monoclinic Cd₂Si₂As₃N (No. 5) / HISS / calculated bandgap 1.10 eV
rhombohedral Pb₂AlTaO₆ (No. 148) / AM05 / effective mass of electrons 0.26 m_0
monoclinic HgTl₂SnI₄ (No. 12) / DFT (PBEsol) / elastic Debye temperature θ_D 102.5 K
monoclinic Sc₂InAl₂N₅ (No. 12) / DFT (PBEsol) / formation enthalpy -1.21 eV atom⁻¹
rhombohedral AuCrS₂ (No. 166), under biaxial strain of -2% in the (101̄0) plane / hybrid DFT (HSE06) / lattice parameter along the a axis 3.593 Å / cell parameter along the c axis 20.86 Å / theoretical density 6.830 g/cm^3 / mean nearest-neighbour distance 2.295 Å / smallest first-neighbour distance of chromium 2.377 Å / first-shell Cr bond distance (max.) 2.397 Å [measured: unstrained AuCrS2 (R-3m): a = 3.502, c = 21.531 Å (powder X-ray diffraction)]
Hf₂CSn MAX phase / DFT (r2SCAN) (remark: without LO-TO splitting) / maximum zone-center phonon frequency (no LO-TO splitting) 582 1/cm
Cs3VO4 (Imm2) / HISS / effective mass of electrons 0.64 m_0
cubic ordered CsCl₀.₂₅Br₀.₇₅ (No. 221) / hybrid DFT (HSE06) / calculated bandgap 5.55 eV